Computed values

MgYNi2 (P63/mmc, no. 194) by MACE-MPA-0 (machine-learned potential) => B0 81 GPa
MnMo5 (Cmmm, no. 65) by r2SCAN+rVV10 (remark: not the ground state) => magnetic moment per atom 0.42 Bohr magnetons per atom
BaGa (P-1, no. 2) by r2SCAN => elastic Debye temperature θD 170.8 K
SnMgSe2 (Pmmn) by r2SCAN+rVV10 => density 4.430 g/cm3, average nearest-neighbor distance ⟨dNN⟩ 2.622 Å, length of lattice vector a 4.324 Å, length of lattice vector b 4.373 Å, c-axis lattice parameter 11.93 Å, average distance from the Sn site to its 5 nearest neighbors 2.997 Å
PbO2 (Pnma, no. 62) by PBEsol => cell volume per atom 13.4 Å³/atom [experiment: PbO2 (P42/mnm): volume 13.88 Å³/atom (diffraction)]
MgHgCdS3 (P3m1, no. 156) by LDA => cell volume per atom 23.9 Å³/atom
SnCl2F (I4/mmm) by B1WC => theoretical band gap 2.34 eV
Ruddlesden-Popper Ba4Zr3S10 (I4/mmm, no. 139), uniaxial [110] strain of +3%, laterally clamped by r2SCAN => elastic strain energy 8.127 meV/atom, axial stress under uniaxial loading (tensile positive) 3.178 GPa
Nb2Ni3Co (R-3m, no. 166) by r2SCAN => density of states within about 0.2 eV of the Fermi energy 1.501 states/eV per atom
corundum-type Mg4Nb2O9 by HSEsol => theoretical band gap 5.31 eV
CdLaAu2Zn2 (P-3m1, no. 164), +1.5% axial strain in the [11-20] direction by BLYP => density of states within about 0.2 eV of the Fermi energy 0.543 states/eV per atom
Ba2NiN2 (I4/mmm, no. 139) by r2SCAN+rVV10 => maximum site-projected spin moment 1.028 μB
SrCaOsH6 (F-43m) by PBEsol => static relative permittivity 11.3
PtNi3S6 (R-3, no. 148), R-3-type order, 50% pairs of dissimilar atoms by SOGGA => density of states within about 0.4 eV of the Fermi energy 0.563 states/eV per atom
Co2Hf3Si4 (C2/m, no. 12) by PET-OMat-S (machine-learned potential) => B0 163 GPa
ordered Mg0.5Cd0.5Se (R-3m, no. 166) by LDA => E_form -0.81 eV atom⁻¹